Simulation summary

- zircon-type gadolinium vanadate, carbon incorporated on the oxygen sublattice, 1/24 substitution: DFT-PBEsol a 7.208 Å, cell length c 6.326 Å, mean distance between the dopant and the closest atom 1.867 Å, change in cell volume per atom 1.106 %
- MgRu2Al3 in P4/mmm, Pb substituting for Mg, 1 in 9: DFT-r2SCAN a 3.075 Å, cell length c 9.455 Å, average distance from the dopant site to its 14 nearest neighbors 3.053 Å, change in cell volume per atom 1.168 %
- Nb<sub>2</sub>CP MAX phase, arsenic incorporated on the phosphorus sublattice, As doping level: 25%: DFT-r2SCAN a 3.309 Å, cell length c 11.66 Å, average distance from the dopant site to its 6 nearest neighbors 2.680 Å, change in cell volume per atom 1.329 %
- B2 IrAl, lead incorporated on the aluminum sublattice, Pb doping level: 12.5%: DFT-r2SCAN a 3.048 Å, average distance from the dopant site to its 8 nearest neighbors 2.711 Å, change in cell volume per atom 5.685 %
- RuRh<sub>4</sub>Pt<sub>7</sub> in #164, copper incorporated on the platinum sublattice (site 1 of 4), Cu doping level: 14.3%: DFT-r2SCAN a 2.733 Å, cell length c 26.65 Å, average distance from the dopant site to its 12 nearest neighbors 2.662 Å, change in cell volume per atom -1.782 %
- In<sub>2</sub>Ga<sub>3</sub>P<sub>5</sub> in #44: DFT-HSE06 a 3.979 Å, unit-cell parameter b 19.99 Å, cell length c 5.629 Å, ρ 4.402 g cm⁻³, nearest-neighbor distance averaged over all atoms 2.399 Å, mean separation ⟨d⟩ between indium and its 4 closest neighbors 2.528 Å
- EuCd<sub>2</sub>Sb<sub>2</sub> in #164: DFT-PBEsol a 4.694 Å, cell length c 7.446 Å; vs experiment: a = 4.693, c = 7.707 Å (trigonal, single crystal, single-crystal X-ray diffraction)
- Mo<sub>3</sub>SnS<sub>7</sub>Te in #156, antimony incorporated on the molybdenum sublattice (site 1 of 3), Sb doping level: 8.33%: r²SCAN+rVV10 a 3.364 Å, cell length c 24.92 Å, average distance from the dopant site to its 6 nearest neighbors 2.569 Å, change in cell volume per atom 1.866 %
- TeO3 in R-3c, Ta substituting for Te, 25% Ta: DFT-r2SCAN a 5.042 Å, cell length c 13.29 Å, average distance from the dopant site to its 6 nearest neighbors 1.961 Å, change in cell volume per atom 5.710 %
- titanium trisulfide in #11, palladium incorporated on the titanium sublattice, 1/8 substitution: r²SCAN+rVV10 a 5.020 Å, unit-cell parameter b 3.425 Å, cell length c 8.859 Å, average distance from the dopant site to its 8 nearest neighbors 2.661 Å, change in cell volume per atom 1.632 %
- NbRhCoGa in #119, tin incorporated on the gallium sublattice, Sn doping level: 12.5%: DFT-r2SCAN a 3.946 Å, cell length c 7.180 Å, average distance from the dopant site to its 12 nearest neighbors 2.767 Å, change in cell volume per atom 1.402 %
- TaIrRhZn in I-4m2, Ga substituting for Zn, 12.5% Ga: DFT-r2SCAN a 4.085 Å, cell length c 7.040 Å, average distance from the dopant site to its 12 nearest neighbors 2.764 Å, change in cell volume per atom 0.110 %
- GeSi<sub>3</sub> in #156, aluminum incorporated on the silicon sublattice (site 3 of 6), 1/24 substitution: DFT-r2SCAN a 3.872 Å, cell length c 12.85 Å, average distance from the dopant site to its 4 nearest neighbors 2.421 Å, change in cell volume per atom 0.765 %
- InSiO3 in P-31m: DFT-HSE06 a 5.203 Å, cell length c 5.762 Å, ρ 4.694 g cm⁻³, nearest-neighbor distance averaged over all atoms 1.762 Å, mean separation ⟨d⟩ between silicon and its 3 closest neighbors 1.660 Å
- Ga<sub>8</sub>PAs<sub>7</sub> in #42, selenium incorporated on the arsenic sublattice (site 1 of 3), 1/21 substitution: DFT-r2SCAN a 8.004 Å, unit-cell parameter b 16.02 Å, cell length c 11.31 Å, average distance from the dopant site to its 4 nearest neighbors 2.566 Å, change in cell volume per atom 1.169 %
- Na<sub>2</sub>Al<sub>2</sub>SSe<sub>3</sub> in #5: DFT-HSE06 a 11.48 Å, unit-cell parameter b 6.533 Å, cell length c 6.455 Å
- Nb<sub>2</sub>Cr<sub>3</sub>Al in #166: DFT-r2SCAN a 4.816 Å, cell length c 12.65 Å
- CaCu<sub>3</sub>S<sub>3</sub> in #148, scandium incorporated on the calcium sublattice, 1/8 substitution: DFT-r2SCAN a 6.602 Å, cell length c 19.62 Å, average distance from the dopant site to its 6 nearest neighbors 2.670 Å, change in cell volume per atom -1.368 %
- L12 FePt<sub>3</sub>: DFT-r2SCAN (remark: not the ground state) a 3.890 Å; vs experiment: a = 3.858 Å (AuCu3 I type (L1_2))
- Sc<sub>2</sub>PSb in #12: DFT-r2SCAN a 6.776 Å, unit-cell parameter b 3.911 Å, cell length c 6.976 Å, ρ 4.607 g cm⁻³, nearest-neighbor distance averaged over all atoms 2.744 Å, mean separation ⟨d⟩ between phosphorus and its 6 closest neighbors 2.687 Å
- chalcopyrite magnesium silicon phosphide, sulfur incorporated on the phosphorus sublattice, 1/20 substitution: DFT-r2SCAN a 5.721 Å, cell length c 10.15 Å, average distance from the dopant site to its 2 nearest neighbors 2.322 Å, change in cell volume per atom -0.412 %
- Mg3Ir2PdIn3 in P-62m: DFT-r2SCAN a 7.687 Å, cell length c 3.158 Å, ρ 9.331 g cm⁻³, nearest-neighbor distance averaged over all atoms 2.780 Å, shortest interatomic distance 2.739 Å
- Ca<sub>2</sub>Ir<sub>2</sub>GaAl in #15: DFT-r2SCAN a 8.342 Å, unit-cell parameter b 13.94 Å, cell length c 5.904 Å, ρ 7.662 g cm⁻³, nearest-neighbor distance averaged over all atoms 2.704 Å, β (conventional cell) 134.9 °
- Ti3Se4 in P63/m, Mo substituting for Ti, 1 in 12: DFT-r2SCAN a 9.899 Å, cell length c 3.583 Å, average distance from the dopant site to its 6 nearest neighbors 2.611 Å, change in cell volume per atom -0.735 %